## beta-SnTe, +2.25% biaxial strain in the (0001) plane, other dimensions held
PBE results
remark: without LO-TO splitting
ω<sub>max</sub>(Γ): 62 cm^-1
lab value: unstrained SnTe (rock salt, Fm-3m): zone-centre TO phonon 3.2 meV (4 K)

## LaScB<sub>6</sub>C<sub>6</sub> (R3m)
MACE-MPA-0 (machine-learned potential) results
remark: without LO-TO splitting
ω<sub>max</sub>(Γ): 1168 cm^-1

## wurtzite AlSb, +4.5% shear strain between [1-100] and [0001]
PBEsol results
remark: without LO-TO splitting
ω<sub>max</sub>(Γ): 318 cm^-1
lab value: unstrained AlSb (F-43m): highest zone-centre phonon 319 cm⁻¹ (infrared reststrahlen reflectivity)

## α-CsCl, +1% biaxial strain in the (111) plane
PBEsol results
remark: without LO-TO splitting
ω<sub>max</sub>(Γ): 97 cm^-1
lab value: CsCl (Pm-3m): highest zone-centre phonon 101 cm⁻¹ (film, far-infrared transmission)

## CsCl-type RhAl
PET-OMat-S (machine-learned potential) results
remark: without LO-TO splitting
ω<sub>max</sub>(Γ): 272 cm^-1

## zinc blende GaAs
PBE+D3 results
remark: without LO-TO splitting
ω<sub>max</sub>(Γ): 264 cm^-1
lab value: highest zone-centre phonon 267.5 cm⁻¹ (zone-centre TO phonon)

## InGaO<sub>3</sub> (R-3)
SevenNet-l3i5+D3(BJ) (machine-learned potential) results
remark: without LO-TO splitting
ω<sub>max</sub>(Γ): 630 cm^-1

## HfC (P6<sub>3</sub>mc), -1.5% biaxial strain in the (0001) plane, other dimensions held
PBE results
remark: without LO-TO splitting
ω<sub>max</sub>(Γ): 673 cm^-1

## Au<sub>4</sub>VO<sub>4</sub> (I-42m)
PET-OMat-S (machine-learned potential) results
remark: without LO-TO splitting
ω<sub>max</sub>(Γ): 733 cm^-1

## SnPtS2Se2 (P2/m)
MACE-MPA-0+D3(BJ) (machine-learned potential) results
remark: without LO-TO splitting
ω<sub>max</sub>(Γ): 300 cm^-1

## MoSe<sub>2</sub>, 2D sheet, +1% biaxial strain in its plane
LAK results
remark: without LO-TO splitting
ω<sub>max</sub>(Γ): 345 cm^-1

## zinc blende HgSe (F-43m), +2.4% biaxial strain in the (111) plane, other dimensions held
PET-MAD-S 1.6 (machine-learned potential) results
remark: without LO-TO splitting
ω<sub>max</sub>(Γ): 99 cm^-1
lab value: unstrained HgSe (F-43m): highest zone-centre phonon 132 cm⁻¹ (far-infrared reflectivity)